formula & symmetry & case & functional & remark & result & lab value \\
\hline
tetragonal La2OS2 & P4/nmm & - & r²SCAN+D3(BJ) & - & orientationally averaged effective hole mass (harmonic average) 1.190 m_e & - \\
tetragonal AuBSe2 & I-42d & - & MVS & doubtful & orientationally averaged effective hole mass (harmonic average) 0.605 m_e & - \\
MgInAlTe4 & I-4 & - & LDA & - & orientationally averaged effective hole mass (harmonic average) 0.257 m_e; polycrystalline shear modulus in the Voigt-Reuss-Hill approximation 16.66 GPa; aggregate Young's modulus Y (VRH) 42.86 GPa; elastic stiffness coefficient c11 46.04 GPa; elastic stiffness coefficient c12 26.51 GPa & - \\
Sr2TeCl2 & P-3m1 & on the lattice of Ca2TeCl2 & HSE06+D3(BJ) & doubtful & orientationally averaged effective hole mass (harmonic average) 0.657 m_e & - \\
BeSnPAs & I212121 & - & PBEsol & - & orientationally averaged effective hole mass (harmonic average) 0.179 m_e & - \\
trigonal beryllium cadmium telluride (BeCd5Te6) & P3m1 & - & PBEsol & - & orientationally averaged effective hole mass (harmonic average) 0.207 m_e & - \\
monoclinic barium strontium titanium sulfide (BaSrTiS4) & P21/m & - & MS1 & - & orientationally averaged effective hole mass (harmonic average) 1.189 m_e & - \\
monoclinic indium aluminum antimonide (In2AlSb3) & Cm & - & PBEsol & doubtful: the gap is so narrow that the bands may be inverted & orientationally averaged effective hole mass (harmonic average) 0.052 m_e & - \\
ordered In0.5Ga0.5S0.5Se0.5 & - & two-dimensional structure, +0.75% equibiaxial in-plane strain & PBEsol & - & orientationally averaged effective hole mass (harmonic average) 0.658 m_e; energy relative to the unstrained structure 0.495 meV atom⁻¹; avg. in-plane σ2D (tension > 0) 0.312 N/m & - \\
monoclinic C4H5F2NO2 & P21/c & P = 3 GPa & r²SCAN+D3(BJ) & doubtful & orientationally averaged effective hole mass (harmonic average) 7.178 m_e & - \\
orthorhombic GeS & Pnma & +1.8% shear strain between [010] and [001] & r²SCAN+rVV10 & - & orientationally averaged effective hole mass (harmonic average) 1.025 m_e; median optical transition energy E_med 4.401 eV; energy relative to the unstrained structure 0.890 meV atom⁻¹; tangential stress 0.766 GPa & unstrained GeS (orthorhombic layered, Pnma): hole mass 1.59 m_e (along b, 77 K, ARPES) \\
C20H10Cl8O4 & P-1 & - & rVV10 & - & orientationally averaged effective hole mass (harmonic average) 2.673 m_e & - \\
monoclinic scandium gallium chloride (ScGaCl6) & C2 & - & r2SCAN & - & orientationally averaged effective hole mass (harmonic average) 1.835 m_e & - \\
carbon dioxide-I & - & P = 2 GPa & LDA & doubtful & orientationally averaged effective hole mass (harmonic average) 3.056 m_e & - \\
hexagonal xenon & P63/mmc & P = 2 GPa & GLLB-SC & - & orientationally averaged effective hole mass (harmonic average) 1.201 m_e & - \\
cubic manganese hexafluorotitanate & Fm-3m & - & optB88-vdW & - & orientationally averaged effective hole mass (harmonic average) 1.540 m_e; maximum atom-resolved spin moment 4.527 μB & - \\
tetragonal NaCoC4O4 & I-4m2 & - & BEEF-vdW & - & orientationally averaged effective hole mass (harmonic average) 3.251 m_e & - \\
ZrMo2O8 & C2/m & - & TASK & - & orientationally averaged effective hole mass (harmonic average) 2.472 m_e & - \\
alpha-arsenic tritelluride & - & ε = +3% along [001], all other strain components zero & rev-vdW-DF2 & - & orientationally averaged effective hole mass (harmonic average) 0.151 m_e; energy relative to the unstrained structure 3.474 meV atom⁻¹; tension-positive uniaxial stress 1.284 GPa & unstrained As2Te3 (C2/m): hole mass 0.5 m_e \\
orthorhombic sodium disulfide & Cmce & sheared by +1.5% between the [100] and [010] axes & r2SCAN & doubtful: it relaxed to a cell whose proportions differ from the given one's by over 8% & orientationally averaged effective hole mass (harmonic average) 1.756 m_e; energy relative to the unstrained structure 0.427 meV atom⁻¹; tangential stress 0.291 GPa & - \\
Sc6AsN5 & P31m & - & r2SCAN & doubtful & orientationally averaged effective hole mass (harmonic average) 0.815 m_e & - \\
monoclinic selenium & C2/c & - & rev-vdW-DF2 & - & orientationally averaged effective hole mass (harmonic average) 0.485 m_e & Se (trigonal, P3121): hole mass 1.4 m_e (density-of-states) \\
Ga2Al3BAs6 & Cm & -1.2% biaxial strain in the (010) plane & r2SCAN & doubtful & orientationally averaged effective hole mass (harmonic average) 0.224 m_e & - \\
monoclinic ordered Ba0.5Ca0.5Se0.5Te0.5 & Cm & - & PBEsol & - & orientationally averaged effective hole mass (harmonic average) 0.362 m_e; E − E(R3m ordering) 11.80 meV atom⁻¹ & - \\
rhombohedral rubidium yttrium bismuth hydride (RbYBiH) & R3m & - & TASK & doubtful & orientationally averaged effective hole mass (harmonic average) 1.612 m_e & - \\
K2Na2PoS & P4/nmm & - & HSE06 & doubtful & orientationally averaged effective hole mass (harmonic average) 0.655 m_e & - \\
hydrogen bromide phase III & - & biaxially strained by +2.4% in the (001) plane & r2SCAN & - & orientationally averaged effective hole mass (harmonic average) 1.293 m_e & - \\
monoclinic LaY3Ge2Mo2O16 & C2 & biaxially strained by +1.5% in the (010) plane & r2SCAN & doubtful & orientationally averaged effective hole mass (harmonic average) 4.509 m_e & - \\
NiAs-type beryllium selenide & - & P = 8 GPa & LDA & - & orientationally averaged effective hole mass (harmonic average) 0.398 m_e & - \\
orthorhombic C2H6Br5SeTa & Cmc21 & biaxially strained by -0.8% in the (100) plane & rVV10 & - & orientationally averaged effective hole mass (harmonic average) 1.891 m_e; energy relative to the unstrained structure 0.208 meV atom⁻¹; average in-plane stress (σxx + σyy)/2 (tensile > 0) -0.205 GPa & - \\
BaAl2SnO6 & R-3 & - & r2SCAN & - & orientationally averaged effective hole mass (harmonic average) 1.760 m_e & - \\
tetragonal tungsten(VI) oxide & P4/ncc & ε_[001] = +1.5%, uniaxial & vdW-DF3-opt1 & doubtful & orientationally averaged effective hole mass (harmonic average) 1.839 m_e & - \\